PbIBr [P4/nmm] was studied in PBE, where its lowest ω_opt(Γ) (< 0 if imaginary) equals -25.31 cm^-1, its average high-frequency dielectric constant equals 6.454 and its n_avg (long-wavelength limit, mean over directions) equals 2.541.

Within r2SCAN+rVV10, W2SnS6 [P3m1] (remark: doubtful: it includes the strain energy of another functional's geometry) is found to have an enthalpy of formation of -0.63 eV atom⁻¹.

Within r2SCAN, Ti2NbTa2C5 [R3m] (at 4.5 GPa) is found to have a volume of 10.7 Å³ per atom.

Within PET-OMat-S (machine-learned potential), α-MnTe [P63/mmc] (-3% biaxial strain in the (0001) plane) (remark: doubtful: it relaxed to a cell whose proportions differ from the given one's by over 8%) is found to have a volume of 22.7 Å³ per atom. Experiment gives unstrained MnTe (P63/mmc) a volume of 25.70 Å³/atom (300 K, diffraction).

Within PBE, HfZr2TaN4 [P4mm] (in the HfZr2VN4 lattice) is found to have an average nearest-neighbor distance ⟨dNN⟩ of 2.218 angstrom and an average nearest-neighbor distance at the 6-coordinate Ta site of 2.242 angstrom.

Al2InN3 [Immm] was studied in PET-MAD-S 1.6 (machine-learned potential), where its enthalpy of formation equals -0.81 eV atom⁻¹.

Within PBE, SrAl2ZrO6 [P-3m1] is found to have an electron effective mass m* of 1.90 m_0.

Within PET-MAD-S 1.6+D3(BJ) (machine-learned potential), SrV2O6 [Fm-3m] is found to have a volume of 11.5 Å³ per atom. As measured, SrV2O6 (Pnma) has a volume of 12.49 Å³/atom (diffraction).

GeCdZn4O6 [R3] was studied in CHGNet 0.3.0 (machine-learned potential), where its C44 equals 14.12 GPa, its ν (Hill average) equals 0.387, its polycrystalline longitudinal sound velocity equals 4.475 km s⁻¹, its isotropic aggregate VS equals 1.919 km s⁻¹ and its Debye temperature derived from elastic moduli equals 272.4 K.

Within PBE, Mg6ZnS7 [R-3m] ((0001) in-plane biaxial strain of -1.5%) is found to have an electron effective mass m* of 0.42 m_0.

NbV2MoS6 [R3] was studied in MACE-MPA-0 (machine-learned potential), where its volume equals 16.9 Å³ per atom.

Within PBEsol, RhCuAl4 [P4/mmm] is found to have a volume of 16.3 Å³ per atom.

ScGaGeSiO7 [P1] ((001) in-plane biaxial strain of -2%) was studied in HSE06, where its calculated direct band gap equals 5.935 eV.

IrCuAl4 [I422] was studied in PET-OMat-S (machine-learned potential), where its C11 equals 140.9 GPa, its C12 equals 144.8 GPa, its C13 equals 78.92 GPa, its C33 equals 170.9 GPa and its C44 equals 14.43 GPa.

ordered Sn0.625Ge0.125Si0.25 [Cm] was studied in PBE, where its volume equals 30.5 Å³ per atom.

L12 Fe3Ga ((001) in-plane biaxial strain of +1.5%) was studied in PBEsol, where its volume equals 11.9 Å³ per atom. Experiment gives unstrained Fe3Ga (Pm-3m) a volume of 12.67 Å³/atom (diffraction).

Within LDA, VNbCSi [R3m] is found to have a volume of 12.5 Å³ per atom.

LiBiTe2 [R-3m] was studied in HSE06@PBE, where its calculated direct band gap equals 1.488 eV.

Within PBE, Hg2ZnTe3 [C2] (under biaxial strain of +2% in the (100) plane, other dimensions fixed) is found to have a ⟨σ∥⟩ (tension positive) of 0.465 GPa.

Within LDA, Ta2WTiSi4 [Pmm2] is found to have a calculated band-gap energy of 0.00 eV.

Within PBE+U, EuPt6Ga2Al4 [Immm] is found to have an enthalpy of formation of -0.81 eV atom⁻¹.

Hf2N2O [P-3m1] was studied in r2SCAN, where its electron effective mass m* equals 0.50 m_0.

NaZrS2 [R3m] was studied in LDA, where its bulk modulus B0 equals 72 GPa.

YSc2InN4 [I4/mmm] was studied in PBE0, where its calculated band-gap energy equals 2.30 eV.